Computed values

r2SCAN+rVV10 predicts that BaCu in P63/mmc has a density of 4.79 g/cm³, a cohesive energy of 3.20 eV/atom and a states at Fermi level of 0.513 per eV per atom.
r²SCAN predicts that the (001) surface of NaCsGe$_{2}$O$_{5}$ in P2$_{1}$/c has an ionization potential of 4.39 eV.
r²SCAN gives WTi$_{5}$Zr$_{3}$AlO$_{20}$ in P$\bar{1}$ a formation energy of -3.31 eV per atom.
GGA-PBEsol gives RbSc13Ti6S32 in P2/m a volume of 23.8 Å³ per atom.
r²SCAN gives GaCoSc in Pnma a net magnetic moment of 0.00 μB per atom.
In the lab, Nb2O5 (P2/m) shows a shear modulus of 58.5 GPa (polycrystal, 295 K, sonic resonance). In the lab, Nb2O5 (phase not stated) shows a Young's modulus of 180 GPa (298 K). r²SCAN predicts that niobium pentoxide in P4$_{1}$2$_{1}$2 has a shear modulus of 53 GPa and a Young's modulus of 143 GPa.
r2SCAN+rVV10 predicts that Ni5Zn3GaAs in P4mm (remark: the magnetic order is undecided) has a net magnetic moment of 0.03 μB per atom.
r2SCAN+rVV10 gives TeSe3O in P1 a density of 4.94 g/cm³, an energy above competing phases of 111 meV/atom and a cohesive energy of 2.92 eV/atom.
r2SCAN+D4 gives the (11$\bar{1}$) surface of BiICl$_{4}$ in C2/c a surface energy of 0.16 J/m².
r²SCAN gives the (001) surface of CoGeSe in P2$_{1}$/c (remark: on (001), next to Co and Ge) a barrier to splitting gaseous H2 in r2SCAN of 0.62 eV, a barrier to splitting adsorbed H2 in r2SCAN of 1.08 eV and a transition-state energy for splitting H2 in r2SCAN of 0.62 eV.
GGA-PBEsol gives CuMgP in P$\bar{6}$2m a net magnetic moment of 0.00 μB per atom.
HSEsol gives SrLi$_{2}$Br$_{4}$ in P4$_{1}$22 a computed least direct gap of 5.75 eV, a density of 3.54 g/cm³ and an energy above competing phases of 39 meV/atom.
vdW-DF3-opt2 predicts that WSeS in R3m has a density of 8.54 g/cm³ and an energy above competing phases of 8 meV/atom.
r²SCAN predicts that SnPb$_{2}$Y in Cmcm has a formation energy of -0.40 eV per atom.
HSE06 gives InFeZn$_{2}$O$_{5}$ in P6$_{3}$/mmc a computed least direct gap of 3.18 eV, a density of 5.91 g/cm³ and an energy above competing phases of 11 meV/atom.
r2SCAN+rVV10 predicts that AlSiAsO$_{6}$ in P4$_{2}$nm has a volume of 8.5 Å³ per atom.